Calculated properties

formula, space group, case, expt., method, remark, magnetic moment [μB/atom]
Mn3ReO6, P-1, -, -, r²SCAN, -, 0.40
BaYMn₂O₅, P4/mmm, spins ferromagnetic, "BaYMn2O5 (P4/nmm): saturation moment per atom = 0.1056 μB (powder, magnetization)", LDA, -, 0.83
Co5Ni2Cu, P3m1, -, -, GGA-PBE, -, 1.17
TiCo₂Al, P4/mmm, -3% uniaxial strain along [001], unstrained TiCo2Al (Heusler): saturation moment per atom = 0.185 μB, LDA, -, 0.04
Ca₄Mn₅Ge₆, Cmc2₁, -, -, GGA-PBE, -, 0.18
L10 CoPd, -, spins ferromagnetic, "CoPd (Fm-3m): saturation moment per atom = 1.16 μB (extrapolated to 0 K and infinite field, magnetic induction)", GGA-PBE, -, 1.12
CaZrMn₄Si₄, C2/m, -, -, GGA-PBEsol, -, 0.69
magnesioferrite (MgFe₂O₄), -, -, "saturation moment per atom = 0.157 μB (spinel, extrapolated to 0 K)", r²SCAN, -, 0.00
NaNi3B, P6/mmm, -, -, GGA-PBE, -, 0.00
V2RuFe, P4/mmm, -, -, GGA-PBEsol, -, 0.31
Fe₆PdPt, P4/mmm, -, -, GGA-PBE, -, 2.07
La₈Co₄O₁₇, C2, -, -, PBE+U, -, 0.34
L10 NiFe, P4/mmm, +0.5% biaxial strain in the (001) plane, "unstrained Fe0.5Ni0.5 (alloy, Fm-3m): saturation moment per atom = 1.69 μB (experimental value quoted from Swartzendruber et al.)", r²SCAN, -, 1.77
Mn₂P₂S₃Se₃, R3, +0.5% biaxial strain in the (0001) plane, -, HSE06, -, 0.00
Fe₄Co₃Ni, Im3̄m, "+2% uniaxial strain along [111], other dimensions held", -, GGA-PBE, -, 2.12
Na₃LiFe₄O₈, P1, -, -, GGA-PBEsol, -, 0.00
D019 Fe3Sn, P63/mmc, spins alternating (0001) planes, "Fe3Sn (P63/mmc): net moment = 1.7 μB/atom (at 2 K, by SQUID magnetometry, on a single crystal)", revPBE, -, 0.00
MnPtNi6, P4/mmm, -, -, LAK, -, 1.10
WTiS₂Te₂, P6̄m2, at 6 GPa, -, LDA, -, 0.00
Mn₃AuZn₂, Cmmm, -1.6% uniaxial strain along [001], -, WC, -, 1.63
L11 NiCu, -, "+2% biaxial strain in the (0001) plane, other dimensions held", -, WC, doubtful, 0.00
Ba₂Mn₃As₂O₂, I4/mmm, on the lattice of Ba2Zn3As2O2, -, GGA-PBE, -, 1.02
LiLu₄Co, F4̄3m, -, -, GGA-PBE, -, 0.00
Mo₂F₅, C2/c, on the lattice of Cr2F5, -, r²SCAN, -, 1.00